Calculated properties

Q: What does r²SCAN+U give for CrCu15Lu16O48 (P1, triclinic)?
A: The average volume per atom is 10.8 Å3/atom.

Task: estimate the HSE result for InSb3Se6 (R3m).
Answer: computed minimum direct energy gap 0.54 eV and computed band gap in the presence of spin-orbit coupling 0.42 eV

Q: What does r²SCAN give for DyCd3 (Cmcm)?
A: The ρ_calc is 8.97 g/cm3, the signed distance to the hull of all other phases (positive above) is -22 meV atom⁻¹ and the DOS at E_F is 0.44 per eV per atom.

Task: estimate the r²SCAN result for a (100) slab of In5Ru2Zr4 (P2/m, monoclinic) (remark: on (100), nearest to In and Zr).
Answer: r2SCAN activation energy for H2 dissociation from the gas phase 0.06 eV

Q: What does r²SCAN give for a (010) slab of Al24Ga7N32Y (Cm, monoclinic)?
A: The surface energy per unit area is 2.31 J m-2.

Q: What does r²SCAN give for monoclinic C5Nb6 (C2/m, monoclinic)?
A: The ΔH_f is -0.70 eV atom⁻¹.

Task: estimate the r²SCAN+rVV10, against HSE06's band edges result for a Ni-for-Sb substitution (NiSb) in AsS6Sb3 (Pmc2_1, orthorhombic).
Answer: E_C − E_D 1.31 eV, acceptor ionization energy 0.63 eV, deepest defect transition level, from the nearer of the VBM and CBM 0.63 eV, photon energy ħω_max at the maximum of the defect emission band 0.57 eV and classical carrier capture barrier ΔE_b 0.33 eV

Q: What does r²SCAN give for Zr3CoGa3 (C2/m)?
A: The shear modulus G is 72 GPa and the modulus of elasticity is 181 GPa.

Task: estimate the r²SCAN result for ThMg4Al2 (P42/mnm).
Answer: ΔH_f -0.11 eV atom⁻¹

Q: What does r²SCAN give for a (100) slab of Gd3MgO (Pm-3m, cubic)?
A: The surface energy per unit area is 0.96 J m-2.

Task: estimate the r²SCAN+rVV10 result for a (001) slab of CdHgTe2 (P-4m2, tetragonal).
Answer: surface energy per unit area 0.23 J m-2

Q: What does r²SCAN give for a (100) slab of LiSc2Te4Y (I4/mmm, tetragonal) (remark: on (100), N next to Sc, H to Sc and Te)?
A: The r2SCAN E_act for NH3_ads dissociation is 2.09 eV, the r2SCAN activation energy for NH3 dissociation from the gas phase is 1.01 eV and the transition-state energy E_TS for dissociative adsorption of NH3 (r²SCAN) is 1.011 eV.

Task: estimate the GGA-PBEsol result for the (100) surface of Mg3In2Ge3 (Pnma) (another cut).
Answer: surface energy per unit area 0.56 J m-2

Task: estimate the r²SCAN result for AuS2Ta14 (R-3, rhombohedral).
Answer: magnetic moment per atom 0.00 μ_B/atom

Task: estimate the RPBE result for a (001) slab of Ce2Cu5Ni5 (Pmmm, orthorhombic) (slab: large).
Answer: carbon adsorption energy calculated with the RPBE functional 2.32 eV, oxygen adsorption energy calculated with the RPBE functional -2.29 eV and DFT-RPBE ΔΔE_ads(C − O) 4.616 eV

Task: estimate the r²SCAN result for a (30-31) slab of Pd5Sr (P6/mmm, hexagonal).
Answer: work function φ 4.04 eV

Q: What does HSE give for Ge16O56VY15 (Cm, monoclinic)?
A: The computed energy gap is 3.78 eV.

Q: What does r²SCAN give for LuMoO4 (P2/c)?
A: The shear modulus G is 74 GPa and the modulus of elasticity is 196 GPa.

Q: What does r²SCAN give for Al8KMg3 (P3m1, trigonal)?
A: The computed energy gap is 0.00 eV.

Task: estimate the r²SCAN result for Pd.
Answer: average volume per atom 15.0 Å3/atom
In experiments on it, the volume is 14.71 Å³/atom (diffraction).

Q: What does r²SCAN+rVV10 give for MnCr2O8 (C2/m)?
A: The ρ_calc is 3.54 g/cm3, the signed distance to the hull of all other phases (positive above) is 35 meV atom⁻¹ and the cohesive energy is 4.84 eV atom⁻¹.

Q: What does the study of doping limits (r²SCAN, against HSE06's band edges) give for AlGeO3 (P-31m, trigonal)?
A: The p-type pinning energy relative to the VBM is 2.06 eV and the n-type Fermi-level limit below E_C is 0.89 eV.

Task: estimate the r²SCAN+rVV10 result for In7Se20V (P1, triclinic).
Answer: site magnetic moment (max.) 1.75 μB, volume magnetization μ_0M 0.00 T and min(E_non-FM) − E_FM -2 meV per magnetic atom

Q: What does PET-MAD, by classical dynamics give for MgTa2N4 (Cmcm) (temperature: 1600)?
A: The mean linear thermal expansion coefficient from 300 to 1600 K by molecular dynamics with a universal interatomic potential is 10.9 ×10⁻⁶ K⁻¹.